Calculated properties

PET-MAD-S 1.6 (machine-learned potential) predicts that ScInAl2N4 (space group Pm) has a cell volume per atom of 12.5 A^3/atom.

GGA-PBE predicts that TaNbC$_{2}$ (space group No. 187) (under uniaxial strain of +1% in the [11-20] direction) has a cell volume per atom of 13.2 A^3/atom.

PET-OMat-S+D3(BJ) (machine-learned potential) gives WMoS$_{3}$Se (space group No. 156) (under uniaxial strain of -1.5% in the [0001] direction) a cell volume per atom of 17.9 A^3/atom.

SevenNet-0 (machine-learned potential) predicts that Ba$_{2}$RuTaO$_{6}$ (space group No. 225) has a cell volume per atom of 13.8 A^3/atom.

PET-OMat-S (machine-learned potential) predicts that ZrTlAlAs$_{2}$ (space group No. 115) has a cell volume per atom of 27.9 A^3/atom.

PET-OMAD-S (machine-learned potential) predicts that PbBi (space group C2/m) (+0.5% uniaxial strain along [100]) (remark: doubtful: it relaxed to a cell whose proportions differ from the given one's by over 8%) has a cell volume per atom of 33.0 A^3/atom.

GGA-PBE predicts that YSc$_{2}$In$_{2}$N$_{5}$ (space group No. 160) (biaxial ε$_{∥}$ = +1.5%, (0001) plane) has a cell volume per atom of 13.0 A^3/atom.

GGA-PBEsol gives PbFBr (space group No. 129) a cell volume per atom of 21.6 A^3/atom. Experimentally, it has a volume of 22.10 Å³/atom (diffraction).

vdW-DF-cx gives rhombohedral BaTiO3 (space group R3m) (-1.5% uniaxial strain along [0001]) a cell volume per atom of 12.7 A^3/atom. Measurements on unstrained BaTiO3 (R3m) find a volume of 12.83 Å³/atom (diffraction).

GGA-PBEsol gives Cd$_{2}$SeTe (space group No. 166) a cell volume per atom of 24.7 A^3/atom.

PBE+D3 gives Sn$_{3}$SiC$_{4}$ (space group No. 215) (biaxial ε$_{∥}$ = -1.6%, (001) plane) a cell volume per atom of 14.4 A^3/atom.

PET-MAD-S 1.6 (machine-learned potential) gives InGaSb2 (space group P3m1) a cell volume per atom of 32.0 A^3/atom.

rigid-ion Morse (force field) gives SrAl2ZrO6 (space group P4/mmm) (at 2 GPa) a cell volume per atom of 10.1 A^3/atom.

MACE-MPA-0 (machine-learned potential) predicts that TiTaRuCo (space group No. 99) (biaxial ε$_{∥}$ = +2%, (110) plane) has a cell volume per atom of 14.7 A^3/atom.

DFT-LDA predicts that Cd$_{2}$ZnSTe$_{2}$ (space group No. 44) (biaxial ε$_{∥}$ = -1%, (001) plane) has a cell volume per atom of 27.2 A^3/atom.

PET-OMat-S (machine-learned potential) gives AgMnAs (space group P4/nmm) a cell volume per atom of 17.5 A^3/atom.

optB88-vdW predicts that Sb$_{2}$Te$_{2}$ClI (space group No. 156) has a cell volume per atom of 34.8 A^3/atom.

GGA-PBEsol predicts that ferroelectric lithium tantalate has a cell volume per atom of 10.5 A^3/atom. Experiment gives it a volume of 10.57 Å³/atom (293 K, diffraction).

SevenNet-0+D3(BJ) (machine-learned potential) gives WSeTe (space group No. 186) (biaxial ε$_{∥}$ = -2.25%, (0001) plane) a cell volume per atom of 21.9 A^3/atom.

GGA-PBEsol gives silver (Ag) (space group No. 166) (under uniaxial strain of -1.5% in the [1-100] direction) a cell volume per atom of 16.6 A^3/atom. When unstrained Ag (Fm-3m) is measured, the volume is 16.87 Å³/atom (diffraction).

MACE-MPA-0 (machine-learned potential) predicts that KLaZr2O6 (space group Pmm2) (at 6 GPa) has a cell volume per atom of 14.2 A^3/atom.

PET-OMat-S (machine-learned potential) predicts that YBaCuRuO$_{5}$ (space group No. 99) (biaxial ε$_{∥}$ = -0.8%, (001) plane) has a cell volume per atom of 13.2 A^3/atom.

optB88-vdW predicts that NbWSe$_{2}$Te$_{2}$ (space group No. 156) (biaxial ε$_{∥}$ = +3%, (0001) plane) has a cell volume per atom of 26.2 A^3/atom.

GGA-PBE gives Co10In3Ga2Si (space group Pm) a cell volume per atom of 12.9 A^3/atom.

RPBE gives lithium indium oxide (LiInO$_{2}$) (space group No. 141) (biaxial ε$_{∥}$ = -2.4%, (001) plane) a cell volume per atom of 11.9 A^3/atom.

GGA-PBE predicts that titanium arsenide (TiAs) (space group No. 225) (biaxial ε$_{∥}$ = -4.5%, (001) plane) has a cell volume per atom of 16.1 A^3/atom.

r²SCAN predicts that GeSb$_{2}$SeTe$_{3}$ (space group No. 44) (under 2 GPa) has a cell volume per atom of 30.0 A^3/atom.

MACE-MPA-0+D3(BJ) (machine-learned potential) gives α-lithium gallate a cell volume per atom of 8.8 A^3/atom. When LiGaO2 (Pna21) is measured, the volume is 10.75 Å³/atom (diffraction).

GGA-PBE gives Sc$_{2}$InAlO$_{6}$ (space group No. 146) (biaxial ε$_{∥}$ = +2%, (0001) plane) a cell volume per atom of 11.6 A^3/atom.

GGA-PBEsol predicts that Ru$_{2}$Ni$_{3}$Zn (space group No. 123) has a cell volume per atom of 11.8 A^3/atom.

GGA-PBE predicts that HfZr$_{2}$CN$_{2}$ (space group No. 156) (under 2 GPa) has a cell volume per atom of 12.2 A^3/atom.

GGA-PBEsol gives InAu$_{3}$Se$_{2}$ (space group No. 51) a cell volume per atom of 27.0 A^3/atom.